Benchmark for CsGaHP3O10 (P2/c)

Volume: calculated: r2SCAN 14.5 Å³/atom | measured: 14.36 Å³/atom (295 K, diffraction)